{"compound": "trigonal BaSr₂O₃", "space_group": "P3̄m1, #164", "method": "HSE06", "calculated bandgap [eV]": 4.15}
{"compound": "orthorhombic Sc₂SSe₂", "space_group": "Immm, #71", "method": "r2SCAN", "distance from S to its farthest first-shell neighbor [Å]": 2.602}
{"compound": "hexagonal Ga₂TeSe", "space_group": "P6̄m2, #187", "system": "uniaxial [112̄0] strain of +1.2%", "method": "HSE06+D3", "calculated minimum direct band gap [eV]": 0.891, "elastic strain energy [meV per atom]": 0.858, "uniaxial stress (tension positive) [GPa]": 0.926, "experiment": "GaTe0.5Se0.5 (alloy, monoclinic, C2/m): band gap = 1.8 eV (nanostructure, photoluminescence)"}
{"compound": "hexagonal MoP", "space_group": "P6̄m2, #187", "method": "TPSS", "V/N [Å^3/atom]": 14.4, "experiment": "volume = 14.35 Å³/atom (diffraction)"}
{"compound": "tetragonal Pb₂GeTe₂F₂", "space_group": "P4̄m2, #115", "method": "HSE06", "calculated minimum direct band gap [eV]": 0.866}
{"compound": "HfPbSi2O8", "space_group": "I-4m2", "method": "r2SCAN0+SOC", "calculated minimum direct band gap [eV]": 4.446}
{"compound": "Hf3Co2Cu", "space_group": "P4/mmm", "method": "PBEsol", "min. optical phonon freq. at Γ (imag. as negative) [cm-1]": 49.95}
{"compound": "monoclinic In₂SbGaAlAs₅", "space_group": "Cm, #8", "system": "ε = +4.5% along [001], all other strain components zero", "method": "PBEsol", "elastic strain energy [meV per atom]": 13.54, "uniaxial stress (tension positive) [GPa]": 3.598}